Simulation summary

* ZrCaSiO$_{5}$ [P$\bar{1}$, #2]: r²SCAN energy of formation -3.43 eV/atom
* CsOH·2H$_{2}$O [P4mm, #99]: r2SCAN+rVV10 volume 10.8 Å³/atom; vs expt.: CsH5O3 (Pca21): volume 11.31 Å³/atom (diffraction)
* Ni$_{6}$TiZr [P6$_{3}$/mmc, #194]: r²SCAN energy of formation -0.42 eV/atom
* Ni$_{7}$Li$_{2}$ [P$\bar{3}$1m, #162]: r²SCAN lead of parallel spins over the best other order 26 meV per magnetic atom
* Fe$_{2}$Ba$_{3}$O$_{7}$ [Cmce, #64]: r2SCAN+U net moment 0.67 μB/atom
* BaB$_{4}$O$_{7}$ [Pmn2$_{1}$, #31]: r²SCAN density 4.56 g/cm³, energy above competing phases -13 meV/atom, cohesive energy 6.70 eV/atom; vs expt.: BaB4O7 (monoclinic, P21/c): density 3.57 g/cm³ (single crystal)
* MoCoBr$_{6}$ [P1, #1]: r2SCAN+U+rVV10 density 4.69 g/cm³, energy above competing phases 53 meV/atom
* NiCu$_{6}$S$_{7}$ [R3, #146]: r²SCAN largest atomic moment 0.86 μB, magnetisation 0.04 T, size of the spin polarisation at Fermi level 12 %, lead of parallel spins over the best other order 7 meV per magnetic atom
* Pt$_{2}$Ni$_{3}$Th [Amm2, #38]: r²SCAN largest atomic moment 0.56 μB, magnetisation 0.17 T, size of the spin polarisation at Fermi level 50 %, lead of parallel spins over the best other order 16 meV per magnetic atom
* GdBO2F2 [Cmcm]: PBE density 4.98 g/cm³, energy above competing phases 158 meV/atom, cohesive energy 6.23 eV/atom
* LaAcNiO4 [I4mm]: r2SCAN linear response, mean field mean-field Néel temperature by linear response 550 K
* MnReLu [Imma, #74]: r²SCAN net moment 0.00 μB/atom
* Cu4B12S7 [I212121]: r2SCANh volume 12.8 Å³/atom
* WMnI$_{5}$ [C222$_{1}$, #20]: r2SCAN+U+rVV10 largest atomic moment 4.55 μB, magnetisation 0.00 T, lead of parallel spins over the best other order -205 meV per magnetic atom
* Rb3PdF5 [P4/mbm]: HSE06 computed least direct gap 4.73 eV
* TiAuGa [F-43m]: HSE06 computed band gap 0.97 eV